compound; space group; lab value; theory; mean atomic volume [A^3/atom]
Sr3ZnSn2; Pnma; -; r²SCAN; 33.9
quaternary Heusler VCoRuSi; -; -; r²SCAN; 12.2
TlMnVF6; C2; -; r2SCAN+U; 17.2
Mn2Pd9Cu; P4/mmm; -; r²SCAN; 14.6
Zr5Sn3Si; P63/mcm; -; r²SCAN; 21.3
TlAlSiO4; Pnma; TlAlSiO4 (P21/c): volume = 15.04 Å³/atom (diffraction); r²SCAN; 15.1
TlCu(SeO4)2; R-3; -; r²SCAN; 14.7
NiAuTe2; R-3m; -; r2SCAN+rVV10; 24.6
ZrIn5; Cm; -; r²SCAN; 24.2
Cs4Mg3Cl10; I4/mmm; -; r2SCAN+rVV10; 27.7
PbU2S5; P21/c; -; r²SCAN; 23.3
SrIn2P2; R-3m; SrIn2P2 (P63/mmc): volume = 25.86 Å³/atom (90 K, diffraction); r2SCAN+rVV10; 26.1